Simulation summary

| Crystal | Space group | Case | experimental value | Method | Result |
|---|---|---|---|---|---|
| Co-Fe-Pt compound Co4FePt3 | I4/mmm | - | - | PET-OMat-S (machine-learned potential) | heat of formation -0.09 eV/atom |
| ordered Ta0.5Nb0.5P | Imm2 | - | - | PET-MAD-S 1.6+D3(BJ) (machine-learned potential) | lowest Γ-point phonon frequency excluding acoustic modes (imaginary reported as negative) 151.8 cm⁻¹ |
| tungsten phosphide WP | P-6m2 | - | - | revPBE | N(E) within ~0.2 eV of E_F 0.378 states/eV per atom; mean carrier speed at the Fermi energy 6.871 10⁵ m/s |
| α-Sn | Fd-3m | - | volume = 34.19 Å³/atom (diffraction) | PBEsol | cell volume per atom 35.0 A^3/atom |
| Ga3As2Sb | Imm2 | - | - | PET-OMat-S (machine-learned potential) | cell volume per atom 25.8 A^3/atom |
| cubic CaZrO3 | Pm-3m | at 6 GPa | CaZrO3 (Pm-3m) at ambient pressure: volume = 12.99 Å³/atom (diffraction) | optB88-vdW | cell volume per atom 13.6 A^3/atom |
| lanthanum yttrium aluminum oxide LaYAl2O6 | P4/mmm | +0.8% strain applied along the [001] axis | - | PBEsol | a 5.261 Å; c-axis lattice parameter 3.748 Å; mass density 6.047 g/cm^3; mean nearest-neighbor separation 2.016 Å; shortest center-to-vertex distance in the Al coordination polyhedron 1.860 Å; maximum distance from Al to its first-shell neighbors 1.874 Å |
| Nb5MoC3B3 | P3m1 | - | - | r²SCAN | heat of formation -0.50 eV/atom |